Computed values

trigonal WScLaO6 (P312) | DD-RSH-CAM | calculated electronic band gap: 5.89 eV
Cd7HgSeTe7 (Pmm2) | PBEsol | volume: 33.6 Å^3/atom
Ba2UMnS6 (Fm-3m), +1.5% uniaxial strain along [110], other dimensions held | TASK | magnetization M: 0.50 μ_B/atom
monoclinic WTiSe4 (P2/m) | r2SCAN+rVV10 | bulk elastic modulus: 43 GPa
monoclinic In4AsSb3 (Pc) | PBEsol | volume: 33.0 Å^3/atom
orthorhombic ZnCdTe2 (Pna21), ε_[001] = -3.6%, uniaxial | PET-OMat-S (machine-learned potential) | volume: 32.2 Å^3/atom
cubic perovskite potassium niobate, +3% axial strain along [001] at fixed cross-section | vdW-DF-C09 | total energy per atom referenced to zero strain: 13.56 meV atom⁻¹ | uniaxial tensile stress (negative in compression): 10.91 GPa
orthorhombic CuLi3I4 (Amm2) | PET-OMat-S (machine-learned potential) (remark: without LO-TO splitting) | top zone-centre optical mode: 324 1/cm
SbPOCl8 (Pnma) | PET-OMat-S+D3(BJ) (machine-learned potential) | volume: 26.6 Å^3/atom; vs measured: volume 26.86 Å³/atom (diffraction)
rhombohedral MoNiCu2O6 (R3) | PBEsol+DMFT | calculated electronic band gap: 1.80 eV
Ag3Au3Sn2 (R3m) | LDA (remark: doubtful: it includes the strain energy of another functional's geometry) | formation energy: -0.03 eV atom⁻¹
tetragonal CsHBr2 (I4/mcm), [110], [001] shear strain component = +1.5% | HSE06 (remark: doubtful) | hole effective mass mh* harmonically averaged over directions: 1.428 m_0